GGA-PBEsol predicts that Re substituting for As in Ag3AsS4 (Pmn21) (1 in 4) (remark: doubtful: two programs disagree under PBEsol) has a maximum atom-resolved spin moment of 0.722 μB.
HSEsol predicts that Mn5Fe3 (Cmmm) (remark: doubtful: the result may owe much to the strain of another method's geometry) has a maximum atom-resolved spin moment of 3.759 μB.
LDA+U predicts that the (101) surface of Rb2VF2Br4 (I4/mmm) (11.6 Å film) has a maximum atom-resolved spin moment of 1.041 μB.
HSE predicts that LaYMo2O8 (I-4m2) has a maximum atom-resolved spin moment of 0.526 μB.
PBEsol+SOC predicts that the (001) surface of MnTiF6 (Fm-3m) (7.9 Å film) has a maximum atom-resolved spin moment of 4.540 μB and a maximum absolute m_orb over all atomic sites of 0.000 μB.
GGA-PBEsol gives PuSF (P4/nmm) (remark: doubtful: the result may have an error that comes from the set-up or the analysis) a maximum atom-resolved spin moment of 4.646 μB.
r²SCAN gives a Cr dopant on a Ni site in Na2NiO2 (Cmc2_1) (1/6 substitution) (remark: doubtful) a maximum atom-resolved spin moment of 3.005 μB.
HSEsol predicts that the (100) surface plane of PrSF (P4/nmm) (d_slab = 5.8 Å) has a maximum atom-resolved spin moment of 1.967 μB.
OFR2 predicts that MnSn4Te2Se3 (Cm) has a maximum atom-resolved spin moment of 4.352 μB.
AM05+U+SOC predicts that gadolinium aluminate perovskite (remark: doubtful) has a maximum atom-resolved spin moment of 6.824 μB and a maximum absolute m_orb over all atomic sites of 0.009 μB. Experimentally, it has an ordered moment of 6.1 μB (for Gd, below 0.83 of the Néel temperature, neutron diffraction).
r²SCAN gives a Cu dopant on a Mg site (5-fold site) in Mg3BN3 (magnesium boron nitride) (P4/mmm) (1/24 substitution) a maximum atom-resolved spin moment of 0.184 μB.
SCAN+rVV10 gives Ca3Co2O6 (R-3c) a maximum atom-resolved spin moment of 2.927 μB. Measurements on it find an ordered moment of 5.25 μB (trigonal, single crystal, for Co, magnetometry).
WC gives CrPO5 (Cc) a maximum atom-resolved spin moment of 0.960 μB.
HSE06+D3(BJ) predicts that a sheet of VSnSSe3 (Pm) (1 layer) has a maximum atom-resolved spin moment of 1.347 μB.
GGA-PBEsol predicts that the (110) surface plane of MnFe2CoNi2 (P4/mmm) (d_slab = 3.4 Å) (remark: doubtful) has a maximum atom-resolved spin moment of 3.720 μB.
PBEsol+SOC predicts that SrMn2SiGe (Cmcm) (remark: doubtful: the result may owe much to the strain of another method's geometry) has a maximum atom-resolved spin moment of 3.222 μB.